{"compound": "Mg5S4Te", "space_group": "I4/m", "method": "DFT (LDA)", "enthalpy of formation [eV atom⁻¹]": -1.32}
{"compound": "Sr2HfTiO6", "space_group": "I4/m", "system": "+2.4% biaxial strain in the (001) plane", "method": "PET-OMat-S (machine-learned potential)", "V/N [Å³/atom]": 13.5}
{"compound": "Na2SeSiZn2", "space_group": "P4mm", "method": "PET-OMAD-S (machine-learned potential)", "Voigt–Reuss–Hill shear modulus [GPa]": 11.74, "Young's modulus E in the Hill approximation [GPa]": 31.74, "C11 [GPa]": 82.67, "C12 [GPa]": 8.23, "C13 [GPa]": 22.00, "C33 [GPa]": 53.06}
{"compound": "CdSn3O4", "space_group": "P4mm", "method": "PBE+D3(BJ)", "electron effective mass [m_e]": 0.93}
{"compound": "Ta2WCN2", "space_group": "Pm", "method": "SCAN", "average DOS within approximately ±0.2 eV of the Fermi level [states/eV per atom]": 0.134}
{"compound": "GeSi5C5Sn", "space_group": "R3", "system": "+1% biaxial strain in the (0001) plane", "method": "MS2", "hole effective mass mh* harmonically averaged over directions [m_e]": 0.615, "E_strained − E_unstrained [meV per atom]": 3.460, "average in-plane stress (tensile positive) [GPa]": 4.617}
{"compound": "Cs2I6Sn", "space_group": "Fm-3m", "system": "under biaxial strain of -0.5% in the (110) plane", "method": "r²SCAN+D3(BJ)-ATM", "V/N [Å³/atom]": 44.2, "expt.": "unstrained Cs2I6Sn (Fm-3m): volume 43.67 Å³/atom (293 K, diffraction)"}
{"compound": "BiCl3", "system": "sheet, uniaxially strained in-plane by -1.6%, normal to a shortest lattice vector", "method": "DFT (LDA)", "remark": "doubtful", "hole effective mass mh* harmonically averaged over directions [m_e]": 2.931}
{"compound": "Hf2O9Sr3Zr", "space_group": "P4/mmm", "method": "DFT-PBEsol", "ρ [g cm⁻³]": 6.798, "average nearest-neighbor distance [angstrom]": 2.225, "length of lattice vector a [angstrom]": 4.114, "c-axis lattice parameter [angstrom]": 12.34, "average Sr-site bond length (12 nearest neighbors) [angstrom]": 2.909}
{"compound": "wurtzite CdTe", "space_group": "P63mc", "method": "Stillinger-Weber (force field)", "V/N [Å³/atom]": 34.0, "expt.": "CdTe (F-43m): volume 34.01 Å³/atom (diffraction)"}
{"compound": "ScN", "space_group": "Fm-3m", "method": "DFT (LDA)", "compression modulus [GPa]": 230, "expt.": "bulk modulus 221 GPa (powder, synchrotron XRD in a diamond anvil cell to 53.9 GPa)"}
{"compound": "Zr2PtAg", "space_group": "P4/mmm", "method": "DFT-PBEsol", "remark": "without LO-TO splitting", "highest phonon wavenumber at q = 0 (without LO–TO splitting) [cm⁻¹]": 200}